Simulation summary

- BaSrZr2O6 (Amm2), +1.6% biaxial strain in the (100) plane: MACE-MPA-0 (machine-learned potential) volume 15.5 Å³/atom
- HgSTe$_2$Zn$_2$ (P3m1): Stillinger-Weber (force field) bulk modulus 68 GPa
- SeV (Cmcm): MACE-MPA-0 (machine-learned potential) (remark: doubtful: it relaxed to a cell whose proportions differ from the given one's by over 8%) volume 17.9 Å³/atom; vs experiment: SeV (P63/mmc): volume = 16.59 Å³/atom (diffraction)
- Li2Se (Fm-3m): PW91 energy of formation -1.32 eV/atom; vs experiment: formation enthalpy = -401.8 kJ/mol
- MgN$_2$Si (R3m): AM05 lowest optical phonon at the zone centre (negative if imaginary) 193.8 cm⁻¹
- ordered Cd$_{0.75}$Zn$_{0.25}$Se (P$\bar{4}$3m): PET-OMat-S (machine-learned potential) volume 28.2 Å³/atom
- alpha-ClCs (Pm$\bar{3}$m), at 0.5 GPa: DFT (LDA) (remark: without LO-TO splitting) top optical phonon 118 cm-1; vs experiment: ClCs (Pm-3m): highest zone-centre phonon = 101 cm⁻¹ (film, far-infrared transmission)
- Ge2ZrTiO6 (I4mm): DFT-PBE (remark: doubtful) lattice constant c 9.509 Å
- I$_3$InTl$_2$ (Cmmm): WC calculated smallest direct gap 1.178 eV
- FeLaO$_3$ (P$\bar{3}$m1): DFT-PBEsol volume 12.8 Å³/atom; vs experiment: FeLaO3 (Pnma): volume = 12.14 Å³/atom (275 K, diffraction)
- Mn2FePtNi12 (Pmmm), -1% biaxial strain in the (010) plane: DFT-PBEsol lattice constant a 3.481 Å, lattice constant b 7.148 Å, lattice constant c 7.012 Å, density 10.14 g/cm³, mean distance to the nearest neighbour 2.459 Å, shortest distance from Fe to its first shell of neighbours 2.451 Å
- AlBNSb (P$\bar{6}$m2): DFT (LDA) energy of formation 0.22 eV/atom
- AlSe$_4$V (I$\bar{4}$), +2.4% biaxial strain in the (001) plane: DFT-PBEsol energy relative to the unstrained cell 1.935 meV/atom, mean in-plane stress, positive in tension 0.555 GPa
- GeS, sheet, +0.5% biaxial strain in its plane: DFT-PBE energy relative to the unstrained cell 0.087 meV/atom, mean in-plane stress, positive in tension 0.234 N/m
- ZnCdHfGeO6 (R3), +0.75% biaxial strain in the (0001) plane: DFT-PBE lattice constant a 5.384 Å, lattice constant c 13.73 Å, density 7.585 g/cm³, mean distance to the nearest neighbour 1.992 Å, shortest distance from O to its first shell of neighbours 1.932 Å, longest distance from O to its first shell of neighbours 2.188 Å
- BiFe$_2$LaO$_6$ (R3), -1% biaxial strain in the (0001) plane: DFT-PBE calculated band gap 0.85 eV; vs experiment: unstrained BiFe2LaO6 (orthorhombic perovskite, Pnma): band gap = 2.17 eV (ceramic, UV-Vis-NIR diffuse reflectance)